Computed values

Calculations on 3C-aluminum nitride with B3LYP yield a TO phonon at Γ of 650 cm⁻¹. In experiments on AlN (F-43m), the zone-centre TO phonon is 651 cm⁻¹ (zincblende).
Calculations on 1T-hafnium ditelluride (P-3m1) with r2SCAN+rVV10 yield an energy of formation of -0.98 eV/atom.
Calculations on monoclinic thallium(I) telluride (C2/c) with revPBE+D3 yield an energy of formation of -0.26 eV/atom. In experiments on it, the formation enthalpy is -92 kJ/mol (298 K).
With HSE06 with spin-orbit coupling, we obtain for zinc-blende AlAs (F-43m) (on the r2SCAN structure) a calculated least direct gap of 2.77 eV. When AlAs (F-43m) is measured, the smallest direct gap is 3.0 eV (zincblende).
Calculations on orthorhombic barium nickel fluoride (Cmc21) with BLYP yield a spin moment of Ni of 1.59 μB. In the lab, BaNiF4 (Cmc21) shows an ordered moment of 1.96 μB (orthorhombic, for Ni, 4.2 K).
Calculations on Cu2Sb-type dimanganese antimonide with vdW-DF2 yield a lattice constant a of 4.059 Å and a lattice constant c of 6.724 Å. In experiments on Mn2Sb (P4/nmm), a = 4.09, c = 6.57 Å (C38 type).
Calculations on calcite-type VBO3 (R-3c) (on the r2SCAN+U structure) with r2SCANh yield a calculated band gap of 1.90 eV.
Calculations on trigonal TlAgSe2 (thallium silver selenide) (P-31m) with PBE yield a volume of 29.4 Å³/atom. In experiments on it, the volume is 28.01 Å³/atom (diffraction).
With r2SCAN+rVV10, we obtain for gamma′-trinickel aluminide (Pm-3m) a spin moment of Ni of 0.36 μB. As measured, it has an ordered moment of 0.075 μB (cubic Cu3Au type (L1_2), for Ni, magnetisation).
Calculations on YCd4O(BO3)3 (Cm) (on the r2SCAN structure) with QSGW with the vertex yield a calculated band gap of 5.39 eV.
Calculations on copper with RPBE yield a bulk modulus of 125 GPa. In experiments on it, the bulk modulus is 140 GPa (cold-drawn).
With revTPSS, we obtain for tetragonal dinickel boride (I4/mcm) a lattice constant a of 4.918 Å and a lattice constant c of 4.198 Å. As measured, it has a = 4.99, c = 4.244 Å (CuAl2 type).
With RPA, we obtain for AlB2-type magnesium diboride (r2SCAN-optimized structure) a cohesive energy of 4.36 eV per atom. When it is measured, the cohesive energy is 323.3 kcal/mol (derived from formation enthalpy at 298 K).
With BLYP, we obtain for spinel cadmium chromite (Fd-3m) (remark: the highest of several) a LO phonon at Γ of 602 cm⁻¹.
With r2SCAN+D3, we obtain for SiS2-type beryllium chloride an energy of formation of -1.66 eV/atom. When it is measured, the formation enthalpy is -489.9 kJ/mol (α', 298 K).
Calculations on orthorhombic SmBiW2O9 (samarium bismuth tungsten oxide) (Pnma) with SCAN yield an energy of formation of -2.46 eV/atom.